{"compound": "Mg1 Pt2 Sc3", "space_group": "#26", "method": "r²SCAN+SOC", "DOS within ~0.4 eV of EF [states/eV per atom]": 0.751}
{"compound": "C1 In2 Ni6", "space_group": "#123", "method": "r²SCAN", "length of lattice vector a [Å]": 3.811, "c lattice constant [Å]": 7.385}
{"compound": "Au6 Cr1 Pd5(001) surface", "space_group": "#71", "system": "d_slab = 11.9 Å", "method": "r²SCAN", "remark": "not the ground state", "surface energy [J/m²]": 1.37}
{"compound": "Al1 Lu2 O6 Sc1", "space_group": "#12", "method": "DSH", "theoretical maximum gap around the Fermi energy [eV]": 6.809, "theoretical HOMO-LUMO gap [eV]": 6.809}
{"compound": "As1 In5 N1 P1 Sb2", "space_group": "#6", "method": "GGA-PBEsol", "ΔEf [eV atom⁻¹]": 0.08}
{"compound": "Ir1 Ni1 Y2 Zn1", "space_group": "#44", "method": "PET-OMat-S (machine-learned potential)", "mean atomic volume [Å3/atom]": 19.5}
{"compound": "Al2 Nb3(100) surface", "space_group": "#127", "system": "d_slab = 10.4 Å", "method": "HSE12s", "remark": "doubtful: it includes the strain energy of another functional's geometry", "surface energy [J/m²]": 2.80}
{"compound": "ordered ZrSe0.5Te1.5", "space_group": "#6", "method": "r²SCAN", "DOS within ~0.2 eV of EF [states/eV per atom]": 0.159}
{"compound": "Nb4 O5", "space_group": "#137", "method": "GGA-PBEsol", "DOS within ~0.4 eV of EF [states/eV per atom]": 0.311}
{"compound": "Au2 Ba1 Ca2(100) surface", "space_group": "#139", "system": "d_slab = 9.6 Å", "method": "MS-PBEl", "remark": "doubtful: it includes the strain energy of another functional's geometry", "surface energy [J/m²]": 0.44}
{"compound": "Li2H2Zn2C2SeO7", "space_group": "#8", "system": "dopants far apart", "method": "HSE12", "theoretical maximum gap around the Fermi energy [eV]": 4.602, "theoretical HOMO-LUMO gap [eV]": 4.602}
{"compound": "Cu1 In5 Y1", "space_group": "#123", "system": "neutral yttrium self-interstitial (Y_i), 28-atom supercell, referenced to the pure elements", "method": "r²SCAN+D3(BJ)-ATM", "energy of formation [eV]": -0.72}
{"compound": "Cd4ZnSe5", "space_group": "I-4", "method": "PBEsol+D3(BJ)", "electron effective mass m* [m_0]": 0.06}
{"compound": "Mg1 Ra2 Sb2", "space_group": "#72", "method": "HISS", "theoretical maximum gap around the Fermi energy [eV]": 1.436, "theoretical HOMO-LUMO gap [eV]": 1.436}
{"compound": "ordered Ba0.5Ca0.5S", "space_group": "#194", "system": "substitutional yttrium impurity at the calcium site (YCa), 1/8 substitution", "method": "HSE", "theoretical HOMO-LUMO gap [eV]": 0.000}
{"compound": "zircon-type BiVO4", "method": "GGA-PBEsol", "theoretical energy gap [eV]": 2.54}
{"compound": "As2 In3 P1(100) surface", "space_group": "#44", "system": "d_slab = 8.5 Å", "method": "HSE", "valence band maximum below the vacuum level [eV]": 5.40}
{"compound": "Cu1 F3", "space_group": "#182", "system": "substitutional cadmium impurity at the copper site (CdCu), 1/6 substitution", "method": "r²SCAN+D4", "net spin magnetisation per cell [Bohr magnetons]": 1, "maximum site-projected spin moment [Bohr magnetons]": 1.129}
{"compound": "Co2 In1 Nb2(100) surface", "space_group": "#127", "system": "d_slab = 14.0 Å", "method": "GGA-PBEsol", "surface energy [J/m²]": 2.37}
{"compound": "Al1 Hf2 Ni2 Sb1", "space_group": "#122", "method": "PBEsol+DMFT", "largest persistent d-electron local moment in the paramagnet [Bohr magnetons]": 0.020, "largest instantaneous d-shell magnetic moment [Bohr magnetons]": 1.008}
{"compound": "Hg1 Te3 Zn2", "space_group": "#6", "system": "substitutional antimony impurity at the zinc site (SbZn) (site 4 of 4), 1/8 substitution", "method": "r²SCAN", "remark": "doubtful", "ΔE_sub [eV]": 2.70}
{"compound": "ordered In0.75Al0.25As(11-20) surface", "space_group": "#156", "system": "d_slab = 4.2 Å", "method": "HSE", "electron affinity (EA) [eV]": 3.33}
{"compound": "Co", "space_group": "Fm-3m", "method": "GGA-PBEsol", "DOS within ~0.4 eV of EF [states/eV per atom]": 1.115, "DOS spin polarization near EF [%]": -63.22, "maximum site-projected spin moment [Bohr magnetons]": 1.682, "expt.": "Co (cubic close-packed (fcc), nanocrystalline, Fm-3m): ordered moment = 1.8 μB (film, 21.6 nm, for Co, 300 K, SQUID magnetometry)"}
{"compound": "Ni5Si2", "space_group": "P2/m", "system": "Au substituting for Ni (11-fold site), 1 in 20", "method": "r²SCAN", "length of lattice vector a [Å]": 5.699, "b-axis length [Å]": 4.905, "c lattice constant [Å]": 6.294, "mean dopant–neighbour distance over the 11 closest atoms [Å]": 2.614, "volumetric strain based on volume per atom [%]": 2.616}